First-principles data

| Compound | Symmetry | System | Method | Theoretical band-gap energy [eV] | experimental value |
|---|---|---|---|---|---|
| Ga5N2P2As(100) surface | #44 | 3.6 Å thick film | r2SCAN | 0.83 | - |
| Li2TeF6(11-20) surface | #162 | 10.1 Å thick film | HSEsol | 6.00 | - |
| Sr5Sn2 | - | thin film exposing the (001) face, ~8 Å thick, outermost Sn replaced by In | HSEsol | 0.00 | - |
| BaLa3Mg10Si6 | #107 | - | PBEsol | 0.00 | - |
| K2HgSnSe4 | #121 | - | HSE06 | 2.43 | K2HgSnSe4 (tetragonal): band gap 2.01 eV |
| Ca5PdAu4 | #123 | - | HSE06 | 0.00 | - |
| TiS2I2 | #12 | atomically thin sheet, 1L | LDA | 0.73 | - |
| PtPdTe2Se2(010) surface | #14 | 13.0 Å thick film | HSE06 | 0.00 | - |
| In2Ga7BN10 | #1 | - | PBE0 | 3.09 | - |
| Ti6CN2O3(100) surface | #12 | 19.1 Å thick film | PBEsol | 0.00 | - |
| Heusler NbCo2Al(110) surface | - | 8.3 Å thick film | HSE06 | 0.00 | - |
| CoPd3 | I4/mmm | (100) surface, 7.6 Å film | r2SCAN | 0.00 | - |
| gallium antimonide | - | - | SOGGA11-X | 2.04 | band gap 0.81 eV (zincblende, 4 K) |
| Nb3WNi4Ge4 | #6 | - | HSE06 | 0.00 | - |
| HfTiMoNi(110) surface | #216 | 8.8 Å thick film | HSE06 | 0.00 | - |
| Cd2SeTe | Pmn21 | (100) surface, 4.5 Å film | HSE06@PBE | 2.66 | - |
| Rb2HgGeSe4(001) surface | #121 | 6.9 Å thick film | PBEsol | 0.00 | - |
| CaLaPd4Ga2 | - | (11-20) film, about 9 Å thick, with Mg for the outermost Ca | HSE06 | 0.00 | - |
| BaLaSb | I4/mmm | - | HSE06 | 0.00 | - |
| AgIn2Sn2(110) surface | #107 | 11.5 Å thick film | HSE06 | 0.00 | - |
| Zr6SeS3 | #38 | - | HSE06 | 0.00 | - |
| Cs2SnHg2Te4 | C2/m | (010) surface, 9.4 Å film | r2SCAN+rVV10 | 0.93 | - |
| Pd2AgCu3 | P4/mmm | (101) surface, 8.5 Å film | HSE06 | 0.00 | - |
| YCuMnTe3 | #63 | atomically thin sheet, 1L | rVV10 | 0.00 | - |
| EuFCl | #129 | - | HSEsol | 2.51 | - |
| CoCr2Se4 | #12 | - | HSE06 | 0.00 | - |
| Ag2AuSn | #63 | - | HSE06 | 0.00 | - |
| CsKTe3 | #36 | - | MS2 | 0.95 | - |
| ZrWO4(110) surface | #141 | 5.2 Å thick film | r2SCAN+rVV10 | 0.00 | - |
| Cr3TeSe8 | #164 | - | PBEsol+DMFT | 0.00 | - |
| AgCuSnTe3 | #11 | - | HISS | 0.00 | - |
| Rb2YScS4(11-20) surface | #164 | 5.9 Å thick film | HSE06 | 2.67 | - |